With DFT (PBEsol), we obtain for an ultrathin sheet of TiSe₂ a work function Φ of 5.35 eV.
Calculations on VSSe in P6̄m2 with DFT-LDA yield a mean density of states in a window of roughly ±0.2 eV centred on E_F of 0.973 states/eV per atom and a maximum site-projected spin moment of 0.000 Bohr magnetons.
With SevenNet-l3i5 (machine-learned potential), we obtain for MgZnGe2O6 in R3 (remark: without LO-TO splitting) a highest-frequency Γ mode without LO–TO splitting of 658 cm-1.
With DFT (PBEsol), we obtain for Fe6CoNi in Amm2 (+1% biaxial strain in the (001) plane) a volume of 11.1 Å3/atom.
Calculations on ordered In₀.₇₅Al₀.₂₅As in Pmmm with DFT (PBEsol) yield a mean density of states in a window of roughly ±0.2 eV centred on E_F of 0.368 states/eV per atom.
With LAK, we obtain for Co₃Ni₂Si₁₀ in Immm (remark: doubtful: the k-mesh, or the interpolation on it, may be too coarse) a mean density of states in a window of roughly ±0.4 eV centred on E_F of 0.197 states/eV per atom.
Calculations on YScHf2O7 in C2 with RPBE yield a calculated VBM–CBM gap of 4.84 eV.
With DFT (PBE), we obtain for PbSi₃CGe₃ in Pmm2 (remark: doubtful: it includes the strain energy of another functional's geometry) a formation energy per atom of 0.30 eV atom⁻¹.
With PET-MAD-S 1.6+D3(BJ) (machine-learned potential), we obtain for BiSbSe2Te in R3m a C44 of 20.50 GPa and a Voigt-Reuss-Hill Poisson ratio ν_VRH of 0.276.
Calculations on BSb in F-43m with DFT-LDA yield a volume of 17.6 Å3/atom.
Calculations on rutile SnO2 in P42/mnm (-1% biaxial strain in the (001) plane) with DFT (PBEsol) yield a volume of 12.0 Å3/atom. Measurements on unstrained SnO2 (P42/mnm) find a volume of 11.91 Å³/atom (diffraction).
With MS2, we obtain for RuNi₂Ga in Fm3̄m a total magnetic moment per atom of 0.44 Bohr magnetons per atom.
Calculations on Ta₂NbSe₂Te₄ in Cm with optB88-vdW yield a mean density of states in a window of roughly ±0.2 eV centred on E_F of 0.431 states/eV per atom.
Calculations on SrCoV₃O₈ in R3̄m with PBE+U yield a maximum site-projected spin moment of 2.690 Bohr magnetons.
With SevenNet-l3i5 (machine-learned potential), we obtain for InAg₂AsO₄ in I4̄2m a volume of 17.0 Å3/atom.
With DFT (PBE), we obtain for ordered Ta₁.₅Nb₁.₅Si₂ in Amm2 ((001) biaxial strain, ε = -0.8%) a mean density of states in a window of roughly ±0.2 eV centred on E_F of 0.627 states/eV per atom, a strain energy of 2.499 meV/atom and a mean biaxial stress (tension positive) of -3.035 GPa.